First-principles data

In the lab, NbSi2 (P6222) shows a formation enthalpy of -138.1 kJ/mol (hexagonal, 298 K).
Task: estimate the PBEsol result for hexagonal niobium disilicide.
Answer: ΔH$_f$ -0.7 eV/atom

Task: estimate the r2SCAN result for the (10$\bar{1}$0) surface plane of NiAs-type palladium antimonide.
Answer: work function φ 4.7 eV

Task: estimate the r²SCAN+rVV10 result for Bi$_8$Al$_{15}$RhAs$_8$ (C2).
Answer: theoretical energy band gap 0.1 eV

Task: estimate the r2SCAN result for the (211) surface plane of Ga$_8$Mg$_{16}$Ag$_7$LiTe$_{32}$ (I$\bar{4}$2m).
Answer: surface energy per unit area 0.4 J/m2

Q: What does r2SCAN give for a dilute Ga solute in Ir3Si2 (P-3m1)?
A: The enthalpy of dissolution per Ga atom is -0.65 eV, the E$_{sol}$(Ga) at the solubility limit is 0.22 eV and the V(cell with one Ga solute) − V(pristine cell) is 2.5 Å^3.

Measurements on BaTaS3 (P63/mmc) find a volume of 23.31 Å³/atom (diffraction).
Task: estimate the PBEsol result for BaTaS3 (P63/mmc).
Answer: volume per atom 22 Å^3/atom

Task: estimate the r2SCAN result for Sr4CuZnW2O12 (P4/m).
Answer: modulus of rigidity 46 GPa and modulus of elasticity 124 GPa

When ZnLi (Fd-3m) is measured, the volume is 15.14 Å³/atom (diffraction).
Q: What does r2SCAN give for NaTl-type ZnLi (Fd$\bar{3}$m)?
A: The volume per atom is 14 Å^3/atom.

Task: estimate the r²SCAN0 result for TiMg$_{31}$O$_{32}$ (Pm$\bar{3}$m) (remark: the magnetic order is undecided).
Answer: highest magnetic moment on any atom 1.34 μ_B and magnetic polarization J 0.04 T

Q: What does r2SCAN give for titanium(IV) sulfite (P$\bar{3}$) (without spin polarization)?
A: The calculated density is 2.73 g cm⁻³ and the cohesion energy is 4.88 eV/atom.

Q: What does HSE06 give for In$_7$Te$_{10}$ (R32)?
A: The theoretical min. direct gap is 1.74 eV and the theoretical band gap with SOC is 1.59 eV.

Q: What does HSE06 give for ZnCu$_2$SiTe$_2$S$_2$ (C2)?
A: The theoretical min. direct gap is 1.63 eV.

Task: estimate the HSE06+D3 result for Ag2ZnSnSe3S (Cm).
Answer: magnetization M 0.0 μB per atom

Task: estimate the r²SCAN+rVV10 result for ZnCd$_2$Hg$_2$Se$_5$ (I$\bar{4}$m2).
Answer: bulk modulus B 55 GPa

Q: What does r²SCAN+rVV10 give for zinc tetraphosphide (P4$_1$2$_1$2)?
A: The calculated density is 3.47 g cm⁻³, the energy above the lowest-energy combination of other phases is 36 meV atom⁻¹ and the cohesion energy is 3.32 eV/atom.

Task: estimate the the study of a defect (r²SCAN+rVV10, against HSE06's band edges) result for a substitutional bismuth impurity at the selenium site ($\mathrm{Bi_{Se}}$) in molybdenum sulfide selenide (P$\bar{3}$m1).
Answer: ΔH$_f$ of the defect at E$_F$ = E$_{VBM}$ + E$_g$/2 in its most favorable growth limit 0.71 eV